Compound; Symmetry; System; Functional; Remark; Result; measured
AgCl; -; sheet; PBE; -; formation energy per atom -0.41 eV atom⁻¹; -
Li2BiNbO6; Fm-3m; on the lattice of Li2TaNbO6; HSE03; -; computed bandgap energy 2.98 eV; -
rhombohedral ordered Ga0.5Al0.5; R-3m; under +4.5% shear between [1-100] and [0001]; LDA; -; "electronic density of states near the Fermi level (within about 0.2 eV) 0.396 states/eV per atom; Fermi-surface average of v_F 14.34 10⁵ m/s; total energy per atom referenced to zero strain 0.069 meV per atom; shearing stress 0.134 GPa"; -
cubic NiCl2; Fm-3m; -; r²SCAN; doubtful; "electronic density of states near the Fermi level (within about 0.2 eV) 0.833 states/eV per atom; near-E_F spin polarization -100 %"; -
2H-SnS2; P-3m1; at 6 GPa; HSE06; -; computed E_g^dir 2.223 eV; SnS2 (P-3m1) at ambient pressure: smallest direct gap 2.88 eV (optical measurement)
HfSn2S5Se; -; sheet, +1.2% biaxial strain in its plane; PBEsol; -; valence band maximum below the vacuum level 6.19 eV; -
tetragonal TiScN2; P4/mmm; at a pressure of 10 GPa; LDA; without LO-TO splitting; highest Γ-point phonon frequency 659 cm-1; -
orthorhombic GeSe2; Fdd2; +1.5% isotropic strain within the (001) plane; r²SCAN; -; electron effective mass m* 4.88 m_e; -
In3Al2NSb4; R3m; -; PBEsol; -; formation energy per atom 0.11 eV atom⁻¹; -
monoclinic ordered K0.5Rb0.5YCdAs2; Cm; +3% isotropic strain within the (001) plane; PBEsol; -; "maximum first-shell bond length around rubidium 4.383 angstrom; strain component in the direction normal to (001) -2.346 %"; -
tetragonal SnPbBa2O6; P4/mmm; -; vdW-DF2; doubtful; electronic density of states near the Fermi level (within about 0.2 eV) 0.271 states/eV per atom; -
trigonal ordered InSb0.25As0.75; P3m1; -; LDA; -; formation energy per atom -0.16 eV atom⁻¹; -